{"formula": "HfZrTi2O8", "sg": "P1", "xc": "DFT (PBEsol)", "mean nearest-neighbour (NN) distance of zirconium for a coordination number of 7 [Å]": 2.131}
{"formula": "paraelectric antimony sulfoiodide", "case": "neutral Sb_S defect, 24 atoms per supercell", "xc": "r²SCAN+D3(BJ)", "total spin moment per cell [μB]": 0.998, "highest spin moment of any atom [μB]": 0.164}
{"formula": "InGaAl4N6", "sg": "Cm", "xc": "PBE+D2", "calculated largest energy gap near the Fermi level [eV]": 2.327, "calculated HOMO-LUMO energy gap ΔEHL [eV]": 2.327}
{"formula": "indium nitride", "case": "Zr_In defect, 1 in every 18 substituted", "xc": "DFT (PBEsol)", "substitutional energy [eV]": -3.26}
{"formula": "GeSi7", "sg": "Amm2", "case": "neutral Si vacancy (site 1 of 5), 32-atom cell, Si-rich", "xc": "DFT (PBEsol)", "remark": "doubtful", "energy of formation [eV]": 2.84}
{"formula": "ordered GeSe0.5Te0.5(010) slab", "sg": "Cm", "case": "thickness t = 8.1 Å", "xc": "HSE06@PBE", "ionisation energy [eV]": 5.14}
{"formula": "NaTh3(111) slab", "sg": "Pm-3m", "case": "thickness t = 14.3 Å", "xc": "DFT (PBEsol)", "vacuum work function [eV]": 3.54}
{"formula": "W2MoTe2SSe3", "case": "sheet", "xc": "HSE06 hybrid DFT", "remark": "doubtful", "EA [eV]": 3.42}
{"formula": "CdCuSe2", "sg": "R3m", "case": "Cl substituting for Se (next to 1 Cd and 3 Cu), 25% Cl", "xc": "DFT (PBEsol)", "remark": "doubtful", "density of states within about 0.4 eV of the Fermi energy [states/eV per atom]": 0.380}
{"formula": "YRu2Si2(100) slab", "sg": "I4/mmm", "case": "thickness t = 8.3 Å", "xc": "DFT (PBEsol)", "mean distance to the closest neighbouring atom [Å]": 2.487, "separation of the film's two opposite outermost atomic planes [Å]": 6.233, "shortest nearest-neighbor distance [Å]": 2.328}
{"formula": "TaNbN2", "sg": "Imm2", "case": "S substituting for N (next to 4 Nb and 2 Ta), 1 in 16", "xc": "r2SCAN meta-GGA", "density of states within about 0.4 eV of the Fermi energy [states/eV per atom]": 0.088}
{"formula": "CoAl5", "case": "(001) film, about 13 Å thick ({111} on the underlying cubic axes), with In for the outermost Al", "xc": "DFT-LDA", "vacuum work function [eV]": 4.26}
{"formula": "trigonal tellurium(0001) slab", "sg": "P3121", "case": "thickness t = 10.0 Å", "measured": "Te (P3121): work function = 4.95 eV", "xc": "BLYP", "vacuum work function [eV]": 4.19}
{"formula": "ordered Sc0.5Al0.5N", "sg": "C2/m", "case": "+1% biaxial epitaxial strain on (11-20), i.e. {110} referred to the cubic parent cell", "xc": "optB86b-vdW", "calculated largest energy gap near the Fermi level [eV]": 0.834, "calculated HOMO-LUMO energy gap ΔEHL [eV]": 0.834}
{"formula": "BaSrO2", "sg": "P4/mmm", "case": "(110) surface, 13.6 Å film", "xc": "HSE06@PBE", "ionisation energy [eV]": 4.26}
{"formula": "lanthanum hexaboride", "sg": "Pm-3m", "case": "Al_B defect, 1 in every 24 substituted", "xc": "WC", "density of states within about 0.4 eV of the Fermi energy [states/eV per atom]": 0.136}
{"formula": "TiMoN(110) slab", "sg": "I41md", "case": "thickness t = 4.4 Å", "xc": "DFT (PBEsol)", "density of states within about 0.2 eV of the Fermi energy [states/eV per atom]": 1.015}
{"formula": "3R-Nb2CS2", "case": "sheet, 3-layer slab", "xc": "DFT-LDA", "density of states within about 0.2 eV of the Fermi energy [states/eV per atom]": 0.300}
{"formula": "thortveitite-type magnesium pyroarsenate(110) slab", "case": "thickness t = 10.2 Å", "xc": "DFT (PBE)", "ionisation energy [eV]": 7.64}
{"formula": "Ga3NAs2(11-20) slab", "sg": "P3m1", "case": "thickness t = 5.6 Å", "xc": "PBEsol+D3(BJ)", "ionisation energy [eV]": 5.09}
{"formula": "TaZrCu(100) slab", "sg": "I4mm", "case": "thickness t = 5.8 Å", "xc": "r²SCAN+SOC", "vacuum work function [eV]": 4.10}
{"formula": "ordered Ge0.75Si0.25", "sg": "P-6m2", "case": "As_Ge defect (site 1 of 3), 1 in every 24 substituted", "xc": "AM05", "substitutional energy [eV]": 0.32}
{"formula": "ScLiSn", "sg": "F-43m", "case": "neutral Sc_Sn defect, 24 atoms per supercell", "xc": "DFT (PBE)", "mean outward displacement of first-shell atoms from the defect site [Å]": 0.090, "largest displacement of a host atom [Å]": 0.103}
{"formula": "Li2TaNbO6(11-20) slab", "sg": "R-3", "case": "thickness t = 10.3 Å", "xc": "DFT-LDA", "EA [eV]": 4.17}
{"formula": "CuSn4", "sg": "Ccce", "case": "(110) surface, 11.1 Å film", "xc": "DFT-LDA", "remark": "doubtful: it includes the strain energy of another functional's geometry", "surface formation energy [J/m2]": 0.63}
{"formula": "SnBiSbSe4", "sg": "R3m", "case": "neutral Se_Sb defect, relative to the pure elements, supercell of 28 atoms", "xc": "rev-vdW-DF2", "energy of formation [eV]": 1.31}
{"formula": "Mg6SSe2Te3", "sg": "Cm", "xc": "DFT (PBE)", "mass per unit volume [g cm⁻³]": 3.346, "mean distance to the closest neighbouring atom [Å]": 2.615, "a [Å]": 16.14, "unit cell dimension b [Å]": 4.392, "lattice constant c [Å]": 10.43, "lattice parameter β (conventional cell) [°]": 105.2}
{"formula": "C54 titanium digermanide(001) slab", "case": "thickness t = 13.1 Å", "xc": "optB88-vdW", "remark": "doubtful: it includes the strain energy of another functional's geometry", "surface formation energy [J/m2]": 1.54}
{"formula": "SnPtS3Se", "sg": "Pm", "case": "Ti substituting for Sn, 1 in 4", "xc": "PBE+D3(BJ)", "substitutional energy [eV]": -1.82}
{"formula": "WMoO6", "sg": "Pmc21", "case": "sheet, 3 layers", "xc": "DFT (PBE)", "remark": "doubtful: the gap is so narrow that the bands may be crossed or inverted", "calculated direct gap Eg,dir [eV]": 1.140}
{"formula": "GaAl2As3(11-20) slab", "sg": "P3m1", "case": "thickness t = 10.1 Å", "xc": "PBE0@PBE", "calculated E_gap [eV]": 2.10}
{"formula": "CeTiS2", "sg": "R-3m", "xc": "MACE-MPA-0 (machine-learned potential)", "remark": "without LO-TO splitting", "highest phonon wavenumber at q = 0 (without LO–TO splitting) [1/cm]": 300}